Computed values

At the r²SCAN level, In3BN4 (#156) shows a volume of 13 Å3/atom. According to PBE+D3(BJ), ordered AlTe0.25Se0.5S0.25 (#160) has a volume of 25 Å3/atom. At the GGA-PBEsol level, ordered In0.5Al0.5GaS3 (#8) shows a volume of 20 Å3/atom. According to PET-MAD-S 1.6 (machine-learned potential), NiCo3Si8 (#166) (at 4 GPa) has a volume of 12 Å3/atom. According to GGA-PBEsol, InGa2As3 (#20) has a volume of 24 Å3/atom. According to PET-MAD-S 1.6 (machine-learned potential), Sr2ZrHfO6 (Amm2) (at 6 GPa) has a volume of 14 Å3/atom. According to rev-vdW-DF2, MgSn5O6 (#99) (-1.5% biaxial strain in the (001) plane) has a volume of 18 Å3/atom. According to GGA-PBE, CsAg3O2 (#164) has a volume of 28 Å3/atom. At the SevenNet-0 (machine-learned potential) level, ordered Ba0.5Ca0.5TiO3 (#121) shows a volume of 12 Å3/atom. Measurements on ZrC (Fm-3m) find a volume of 12.98 Å³/atom (298 K, diffraction). According to rev-vdW-DF2, ZrC (#160) has a volume of 13 Å3/atom. At the PBE+D3(BJ) level, MoReS2Se2 (#187) (-0.75% uniaxial strain along [11-20]) shows a volume of 18 Å3/atom. According to SevenNet-0 (machine-learned potential), WHf4C5 (#166) has a volume of 12 Å3/atom. According to MACE-MPA-0 (machine-learned potential), VGa3 (Pm-3n) (remark: not the ground state) has a volume of 16 Å3/atom. In experiments on SrNbO3 (Pnma) at ambient pressure, the volume is 13.07 Å³/atom (diffraction). At the PET-OMat-S (machine-learned potential) level, SrNbO3 (#63) (at 5 GPa) shows a volume of 13 Å3/atom. According to PET-OMat-S (machine-learned potential), ZrSi7C5Ge3 (Pm) has a volume of 14 Å3/atom. At the revPBE level, SnSi2Ge3 (#119) shows a volume of 25 Å3/atom.